First-principles data

* InGa2AlP4 (R3m): PBEsol a-axis lattice constant 3.926 Å, lattice constant c 77.23 Å
* Tl2CdSnTe4 (I-42m): PBE a-axis lattice constant 8.690 Å, lattice constant c 7.310 Å, mass per unit volume 6.919 g/cm^3, mean nearest-neighbor separation 3.034 Å, minimum interatomic distance 2.815 Å; vs experimental value: a = 8.425 Å
* ordered Cd0.5Zn0.5S0.75Se0.25 (Pmm2): PBE a-axis lattice constant 4.038 Å, b 4.062 Å, lattice constant c 11.63 Å, mass per unit volume 4.621 g/cm^3, mean nearest-neighbor separation 2.442 Å, average bond length from Se to its 4 closest atoms 2.562 Å
* MgI2, copper substitutional on magnesium (Cu_Mg) in a sheet, 1 in 12: r²SCAN a-axis lattice constant 4.170 Å, separation of the outermost nuclei along the surface normal 3.344 Å, average of the 6 shortest interatomic distances from the doping site 2.837 Å, areal strain based on area per atom -0.757 %
* Hf3Ge2 (P4/mbm): r²SCAN a-axis lattice constant 7.116 Å, lattice constant c 3.701 Å; vs experimental value: a = 7.06, c = 3.72 Å (U3Si2 type)
* In7GaAsSb7 (P1): PBEsol a-axis lattice constant 4.542 Å, b 7.855 Å, lattice constant c 15.01 Å
* Zr4Al2CN (P-3m1), hafnium substitutional on zirconium (Hf_Zr) (next to 3 N), 1 in 16: PBEsol a-axis lattice constant 3.259 Å, lattice constant c 14.35 Å, average of the 3 shortest interatomic distances from the doping site 2.210 Å, change in average atomic volume -0.304 %
* Ga2AlP2As (P3m1), Se substituting for As, 1 in 4: PBEsol a-axis lattice constant 3.918 Å, lattice constant c 9.577 Å, average of the 4 shortest interatomic distances from the doping site 2.527 Å, change in average atomic volume 0.918 %
* ScYO3 (C2/m): PBEsol a-axis lattice constant 12.06 Å, b 3.280 Å, lattice constant c 6.991 Å
* Ge2PbC3 (P3m1): PBEsol a-axis lattice constant 2.977 Å, lattice constant c 11.11 Å
* Al2SeS (P3m1): PBE+D3(BJ) a-axis lattice constant 3.637 Å, lattice constant c 15.98 Å, mass per unit volume 2.994 g/cm^3, mean nearest-neighbor separation 2.382 Å, average interlayer spacing 7.989 Å
* TiSnTe4 (P3m1): PBE+D3(BJ) a-axis lattice constant 3.917 Å, lattice constant c 12.87 Å
* MoSi2-type FeAl2: PBEsol a-axis lattice constant 2.971 Å, lattice constant c 8.478 Å; vs experimental value: a = 3.031, c = 8.496 Å (powder XRD)
* ordered AlP0.75As0.25 (Pm), zinc substitutional on aluminum (Zn_Al) (site 4 of 4), 12.5% Zn: r²SCAN a-axis lattice constant 6.413 Å, b 3.868 Å, lattice constant c 6.769 Å, average of the 4 shortest interatomic distances from the doping site 2.389 Å, change in average atomic volume -0.323 %
* SrSi2 (P4332), germanium substitutional on silicon (Ge_Si), 1 in 16: r²SCAN a-axis lattice constant 6.557 Å, average of the 3 shortest interatomic distances from the doping site 2.461 Å, change in average atomic volume 0.582 %
* Hf2TiWSi8 (C222): PBE a-axis lattice constant 8.432 Å, b 8.725 Å, lattice constant c 4.892 Å, mass per unit volume 7.506 g/cm^3, mean nearest-neighbor separation 2.572 Å, average bond length from Hf to its 14 closest atoms 2.892 Å